Computed values

HSE06 run on Pb7Se2Te5 (P-1, no. 2), neutral Te monovacancy (V_Te) (site 1 of 3), 28-atom cell finished: theoretical maximum bandgap in the neighbourhood of the Fermi energy = 0.371 eV, theoretical E_gap (HOMO-LUMO) = 0.371 eV
HSE06 run on Al3GaSb4 (I-42m, no. 121) finished: theoretical maximum bandgap in the neighbourhood of the Fermi energy = 1.434 eV, theoretical E_gap (HOMO-LUMO) = 1.434 eV
r2SCAN run on cubic inverse perovskite Ca3GeO, substitutional Pb on the Ca site (Pb_Ca), 1 in 21 finished: theoretical maximum bandgap in the neighbourhood of the Fermi energy = 0.514 eV, theoretical E_gap (HOMO-LUMO) = 0.514 eV; vs measured: Ca3GeO (Imma): optical gap = 0.8 eV (from a Tauc plot for a direct gap, at room temperature, by diffuse reflectance, on a pressed powder)
HISS run on cubic perovskite MgRbCl3, substitutional Pb on the Mg site (Pb_Mg), 1 in 7 finished: theoretical maximum bandgap in the neighbourhood of the Fermi energy = 6.064 eV, theoretical E_gap (HOMO-LUMO) = 6.064 eV
HSE06 run on ScSi2TaO8 (I-4), Hf substituting for Sc, 1 in 4 (remark: doubtful: the k-mesh, or the interpolation on it, may be too coarse) finished: theoretical maximum bandgap in the neighbourhood of the Fermi energy = 4.654 eV
HSE06 run on Mn3ZnF8 (C222), neutral F vacancy (site 1 of 3), 36-atom cell (remark: not the ground state) finished: theoretical maximum bandgap in the neighbourhood of the Fermi energy = 1.592 eV, theoretical E_gap (HOMO-LUMO) = 1.544 eV, net spin magnetic moment per cell = 44 μ_B, maximum local spin moment = 4.493 μ_B
r2SCAN+D3(BJ)-ATM run on Zn5MgSSe5 (Pm, no. 6) finished: theoretical maximum bandgap in the neighbourhood of the Fermi energy = 2.129 eV, theoretical E_gap (HOMO-LUMO) = 2.129 eV
PBEsol run on MgSiO3 post-perovskite (Cmcm), Sb substituting for Mg, 1 in 12 finished: theoretical maximum bandgap in the neighbourhood of the Fermi energy = 2.854 eV, theoretical E_gap (HOMO-LUMO) = 0.619 eV; vs measured: undoped MgSiO3 (enstatite, Pbca): band gap = 8.8 eV (300 K, normal-incidence specular reflectance)
HSE06 run on β-MgMoO4 (C2/m), Hf substituting for Mo (site 1 of 2), 1 in 4 finished: theoretical maximum bandgap in the neighbourhood of the Fermi energy = 2.354 eV, theoretical E_gap (HOMO-LUMO) = 1.400 eV, net spin magnetic moment per cell = 2 μ_B, maximum local spin moment = 0.633 μ_B; vs measured: undoped MgMoO4 (C2/m): band gap = 4.97 eV (single crystal, optical absorption edge)
r2SCANh run on Cd4SSe2Te (Amm2), neutral Se vacancy, 32-atom cell finished: theoretical maximum bandgap in the neighbourhood of the Fermi energy = 1.641 eV, theoretical E_gap (HOMO-LUMO) = 1.641 eV
r2SCAN+D3(BJ) run on TiZrMg2N4 (P2/m, no. 10), neutral Ti monovacancy (V_Ti), 48-atom cell finished: theoretical maximum bandgap in the neighbourhood of the Fermi energy = 1.419 eV, theoretical E_gap (HOMO-LUMO) = 0.000 eV
HSE06 run on Al2GaInS6 (C2/c, no. 15), neutral In monovacancy (V_In), 40-atom cell finished: theoretical maximum bandgap in the neighbourhood of the Fermi energy = 2.300 eV, theoretical E_gap (HOMO-LUMO) = 0.000 eV